Calculated properties

YCaO2 (P4/mmm) was studied in r²SCAN, where its shear modulus equals 90 GPa and its Young's modulus equals 221 GPa.
ZnRb2GeSe4 (I-42m) was studied in HSEsol, where its volume equals 27.4 Å³/atom.
Experimentally, AgAsSe2 (phase not stated) has a formation enthalpy of -54.4 kJ/mol (298 K, EMF). Within r2SCAN+rVV10, AgAsSe2 (P-1) is found to have an energy of formation of -0.11 eV/atom.
Within r2SCAN+rVV10, Mg3CaLiN3 (R3m) is found to have a net moment of 0.00 μB/atom.
In the lab, TeO3 (R-3c) shows an optical gap of 3.1 eV (at an unstated temperature, by diffuse reflectance). TeO3 (Pnma) was studied in HSE06, where its calculated band gap equals 3.01 eV.
Interstitial H in zinc-blende GaAs (F-43m) was studied in r2SCAN, against HSE06's band edges, where its defect's donor level, below the conduction-band bottom equals 0.52 eV, its defect's deepest level, from the nearer band edge equals 0.52 eV, its defect's acceptor level, above the valence-band top equals 0.83 eV and its formation energy of interstitial H⁺ at the valence-band top equals 1.49 eV.
Within r2SCAN+rVV10, TiNa2RbCsO4 (Ima2) is found to have a density of 3.86 g/cm³, an energy above competing phases of 19 meV/atom and a cohesive energy of 4.54 eV/atom.
Be3Zn2MgTe6 (I-42d) was studied in r2SCAN+rVV10, where its density equals 5.07 g/cm³, its energy above competing phases equals 25 meV/atom and its cohesive energy equals 3.21 eV/atom.